Computed values

Zr<sub>4</sub>In<sub>3</sub> in P6/mmm, No. 191 / DFT (PBEsol) / D<sub>calc</sub> 7.823 g cm⁻³ / mean nearest-neighbour (NN) spacing 2.845 Å / lattice parameter along the a axis 5.669 Å / unit-cell edge length c 5.409 Å / mean first-shell distance ⟨R⟩ for the Zr site 3.275 Å
Ti<sub>4</sub>InO<sub>2</sub>S in P-6m2, No. 187 / DFT (r2SCAN) / D<sub>calc</sub> 5.723 g cm⁻³ / mean nearest-neighbour (NN) spacing 2.264 Å / lattice parameter along the a axis 3.196 Å / unit-cell edge length c 12.15 Å / avg. NN distance at the O site (6 neighbors) 2.118 Å
InSnBi in F-43m, No. 216 / DFT (PBEsol) / D<sub>calc</sub> 7.803 g cm⁻³ / mean nearest-neighbour (NN) spacing 3.127 Å / lattice parameter along the a axis 7.222 Å / avg. NN distance at the In site (8 neighbors) 3.127 Å
CaFe2HfO6 in R3 / hybrid DFT (HSE06) (remark: not the ground state) / D<sub>calc</sub> 6.103 g cm⁻³ / mean nearest-neighbour (NN) spacing 1.991 Å / lattice parameter along the a axis 5.336 Å / unit-cell edge length c 14.11 Å / average distance between Fe and its 6 nearest neighbours 2.061 Å
BaMo2O4 in Imma / DFT (r2SCAN) / D<sub>calc</sub> 6.473 g cm⁻³ / mean nearest-neighbour (NN) spacing 2.185 Å / lattice parameter along the a axis 7.070 Å / cell length b 7.070 Å / unit-cell edge length c 8.072 Å / avg. NN distance at the Ba site (4 neighbors) 2.481 Å
LaAu in Cmcm, No. 63 / DFT (r2SCAN) / D<sub>calc</sub> 10.06 g cm⁻³ / mean nearest-neighbour (NN) spacing 3.155 Å / lattice parameter along the a axis 3.999 Å / cell length b 11.54 Å / unit-cell edge length c 4.808 Å / avg. NN distance at the Au site (9 neighbors) 3.186 Å [expt.: a = 3.95, b = 11.2, c = 4.78 Å (on the paper's own axes)]
Li<sub>3</sub>AlP<sub>2</sub> in Ibam, No. 72 / DFT (r2SCAN) / D<sub>calc</sub> 1.856 g cm⁻³ / mean nearest-neighbour (NN) spacing 2.450 Å / lattice parameter along the a axis 5.498 Å / cell length b 12.47 Å / unit-cell edge length c 5.727 Å / mean first-shell distance ⟨R⟩ for the Li site 2.748 Å [expt.: Li3AlP2 (orthorhombic): density = 1.866 g/cm³ (X-ray density)]
TiNbMoP3 in R3 / DFT (r2SCAN) / D<sub>calc</sub> 5.995 g cm⁻³ / mean nearest-neighbour (NN) spacing 2.488 Å / lattice parameter along the a axis 5.686 Å / unit-cell edge length c 9.784 Å / avg. NN distance at the Ti site (6 neighbors) 2.497 Å
Ta<sub>10</sub>NiIr in P-1, No. 2 / DFT (r2SCAN) / D<sub>calc</sub> 16.71 g cm⁻³ / mean nearest-neighbour (NN) spacing 2.778 Å / lattice parameter along the a axis 5.388 Å / cell length b 6.617 Å / unit-cell edge length c 6.977 Å / average distance between Ir and its 8 nearest neighbours 2.785 Å
In<sub>6</sub>PAs<sub>4</sub>Sb in P3m1, No. 156 / DFT (r2SCAN) / D<sub>calc</sub> 5.424 g cm⁻³ / mean nearest-neighbour (NN) spacing 2.644 Å / lattice parameter along the a axis 4.336 Å / unit-cell edge length c 21.46 Å / avg. NN distance at the In site (4 neighbors) 2.666 Å
BiSe<sub>2</sub>S<sub>3</sub>F in P1, No. 1 / rVV10 / D<sub>calc</sub> 4.581 g cm⁻³ / mean nearest-neighbour (NN) spacing 2.214 Å / lattice parameter along the a axis 4.363 Å / cell length b 4.781 Å / unit-cell edge length c 8.963 Å / mean first-shell distance ⟨R⟩ for the Bi site 2.232 Å
V<sub>6</sub>IrGa in Pm-3, No. 200 / DFT (r2SCAN) / D<sub>calc</sub> 8.788 g cm⁻³ / mean nearest-neighbour (NN) spacing 2.422 Å / lattice parameter along the a axis 4.751 Å / avg. NN distance at the Ga site (12 neighbors) 2.663 Å
Fe<sub>3</sub>Mo<sub>3</sub>Pt<sub>2</sub> in R32, No. 155 / DFT (PBEsol) / D<sub>calc</sub> 12.98 g cm⁻³ / mean nearest-neighbour (NN) spacing 2.466 Å / lattice parameter along the a axis 6.973 Å / unit-cell edge length c 7.707 Å / avg. NN distance at the Fe site (14 neighbors) 2.780 Å
ZrSi<sub>2</sub>C<sub>3</sub> in I-4m2, No. 119 / DFT (PBEsol) / D<sub>calc</sub> 4.172 g cm⁻³ / mean nearest-neighbour (NN) spacing 1.954 Å / lattice parameter along the a axis 3.226 Å / unit-cell edge length c 14.03 Å / avg. NN distance at the Zr site (4 neighbors) 2.145 Å
BaSrZnTeO<sub>6</sub> in Cm, No. 8 / DFT (r2SCAN) / D<sub>calc</sub> 6.532 g cm⁻³ / mean nearest-neighbour (NN) spacing 2.105 Å / lattice parameter along the a axis 9.856 Å / cell length b 5.696 Å / unit-cell edge length c 5.707 Å / conventional-cell β 125.4 degrees
Na<sub>2</sub>CdSnTe<sub>4</sub> in I-4, No. 82 / DFT (r2SCAN) / D<sub>calc</sub> 4.260 g cm⁻³ / mean nearest-neighbour (NN) spacing 2.859 Å / lattice parameter along the a axis 7.236 Å / unit-cell edge length c 11.73 Å / avg. NN distance at the Cd site (4 neighbors) 2.832 Å
Sr<sub>3</sub>Sc<sub>2</sub>O<sub>5</sub>S in P4/mmm, No. 123 / DFT (r2SCAN) / D<sub>calc</sub> 4.319 g cm⁻³ / mean nearest-neighbour (NN) spacing 2.308 Å / lattice parameter along the a axis 4.069 Å / unit-cell edge length c 10.80 Å / avg. NN distance at the S site (22 neighbors) 3.627 Å
Nb<sub>2</sub>CrCu in Fm-3m, No. 225 / DFT (r2SCAN) / D<sub>calc</sub> 8.394 g cm⁻³ / mean nearest-neighbour (NN) spacing 2.685 Å / lattice parameter along the a axis 6.201 Å / avg. NN distance at the Cu site (8 neighbors) 2.685 Å
Y<sub>2</sub>Zn<sub>2</sub>Al<sub>4</sub>SiGe in Amm2, No. 38 / DFT (PBEsol) / D<sub>calc</sub> 4.784 g cm⁻³ / mean nearest-neighbour (NN) spacing 2.557 Å / lattice parameter along the a axis 5.738 Å / cell length b 5.742 Å / unit-cell edge length c 10.90 Å / avg. NN distance at the Y site (16 neighbors) 3.251 Å
CsK<sub>2</sub>H<sub>6</sub>N<sub>3</sub> in Cm, No. 8 / hybrid DFT (HSE06) / D<sub>calc</sub> 2.237 g cm⁻³ / mean nearest-neighbour (NN) spacing 1.466 Å / lattice parameter along the a axis 12.54 Å / cell length b 4.673 Å / unit-cell edge length c 6.986 Å / conventional-cell β 110.0 degrees
NbV<sub>3</sub>C<sub>4</sub> in Pmmm, No. 47 / DFT (r2SCAN) / D<sub>calc</sub> 6.375 g cm⁻³ / mean nearest-neighbour (NN) spacing 2.085 Å / lattice parameter along the a axis 3.005 Å / cell length b 4.244 Å / unit-cell edge length c 6.001 Å / avg. NN distance at the V site (6 neighbors) 2.111 Å
Mg2In in P-62m / DFT (r2SCAN) / D<sub>calc</sub> 3.966 g cm⁻³ / mean nearest-neighbour (NN) spacing 2.973 Å / lattice parameter along the a axis 8.170 Å / unit-cell edge length c 3.551 Å / avg. NN distance at the In site (9 neighbors) 3.034 Å [expt.: a = 8.27, c = 3.42 Å (Fe2P type)]
CuCd<sub>2</sub>GaSe<sub>4</sub> in I-4, No. 82 / hybrid DFT (HSE06) / D<sub>calc</sub> 5.516 g cm⁻³ / mean nearest-neighbour (NN) spacing 2.490 Å / lattice parameter along the a axis 5.901 Å / unit-cell edge length c 11.65 Å / avg. NN distance at the Se site (4 neighbors) 2.549 Å
Cu<sub>2</sub>GeSiAs<sub>4</sub> in I-42m, No. 121 / DFT (r2SCAN) / D<sub>calc</sub> 5.313 g cm⁻³ / mean nearest-neighbour (NN) spacing 2.372 Å / lattice parameter along the a axis 5.281 Å / unit-cell edge length c 11.82 Å / avg. NN distance at the Cu site (4 neighbors) 2.363 Å
NaAg2BiCl6 in R3 / DFT (r2SCAN) / D<sub>calc</sub> 4.203 g cm⁻³ / mean nearest-neighbour (NN) spacing 2.685 Å / lattice parameter along the a axis 6.968 Å / unit-cell edge length c 18.61 Å / average distance between Cl and its 4 nearest neighbours 2.781 Å
Cs<sub>3</sub>KAu<sub>2</sub>P<sub>2</sub> in Pm, No. 6 / DFT (r2SCAN) / D<sub>calc</sub> 5.501 g cm⁻³ / mean nearest-neighbour (NN) spacing 2.986 Å / lattice parameter along the a axis 6.429 Å / cell length b 6.595 Å / unit-cell edge length c 6.753 Å / conventional-cell β 109.6 degrees
Tl6MoO12 in R-3 / DFT (r2SCAN) / D<sub>calc</sub> 9.728 g cm⁻³ / mean nearest-neighbour (NN) spacing 2.050 Å / lattice parameter along the a axis 9.761 Å / unit-cell edge length c 9.398 Å / avg. NN distance at the Mo site (6 neighbors) 1.925 Å
Ca<sub>3</sub>MgTe<sub>4</sub> in Pm-3m, No. 221 / DFT (r2SCAN) / D<sub>calc</sub> 4.356 g cm⁻³ / mean nearest-neighbour (NN) spacing 3.149 Å / lattice parameter along the a axis 6.297 Å / average distance between Ca and its 6 nearest neighbours 3.149 Å / average distance between Mg and its 6 nearest neighbours 3.149 Å
Ba4GeS5 in I4 / DFT (PBEsol) / D<sub>calc</sub> 4.356 g cm⁻³ / mean nearest-neighbour (NN) spacing 2.885 Å / lattice parameter along the a axis 9.742 Å / unit-cell edge length c 6.284 Å / avg. NN distance at the Ba site (6 neighbors) 3.135 Å
Ti<sub>2</sub>Cu<sub>3</sub>Ga in P4/mmm, No. 123 / DFT (r2SCAN) / D<sub>calc</sub> 7.082 g cm⁻³ / mean nearest-neighbour (NN) spacing 2.608 Å / lattice parameter along the a axis 3.025 Å / unit-cell edge length c 9.123 Å / avg. NN distance at the Cu site (8 neighbors) 2.625 Å
chalcopyrite LiGaSe<sub>2</sub> / DFT (r2SCAN) / D<sub>calc</sub> 4.173 g cm⁻³ / mean nearest-neighbour (NN) spacing 2.447 Å / lattice parameter along the a axis 5.872 Å / unit-cell edge length c 10.83 Å / average distance between Li and its 4 nearest neighbours 2.546 Å [expt.: a = 5.861, c = 10.728 Å (powder X-ray diffraction); LiGaSe2 (Pna21): density = 4.24 g/cm³ (single crystal, calculated from X-ray cell)]
YZrZnCd in I4/mmm, No. 139 / DFT (r2SCAN) / D<sub>calc</sub> 6.732 g cm⁻³ / mean nearest-neighbour (NN) spacing 3.010 Å / lattice parameter along the a axis 4.986 Å / unit-cell edge length c 14.21 Å / average distance between Zn and its 9 nearest neighbours 3.084 Å / average distance between Cd and its 9 nearest neighbours 3.082 Å